DFT results

According to GGA-PBEsol, Pt6GeSi (P4/mmm) (at 1.5 GPa) has a unit cell dimension a of 3.882 angstrom, a lattice parameter c of 7.765 angstrom, a crystallographic density Dx of 18.04 g cm⁻³ and an avg. NN distance rNN of 2.718 angstrom. According to PET-OMat-S (machine-learned potential), tetragonal PbSnO3 (No. 99) (at p = 4 GPa) has a volume per atom of 13.9 Å^3/atom. When PbSnO3 (Fd-3m) at ambient pressure is measured, the volume is 15.39 Å³/atom (diffraction). At the MACE-MPA-0+D3(BJ) (machine-learned potential) level, CuAu-ordered GaAlN2 (+2% biaxial strain parallel to (001)) (remark: without LO-TO splitting) shows a highest phonon wavenumber at q = 0 (without LO–TO splitting) of 684 cm-1. At the GGA-PBE level, tetragonal Ni9HgTl2 (No. 107) shows a unit cell dimension a of 3.788 angstrom and a lattice parameter c of 22.36 angstrom.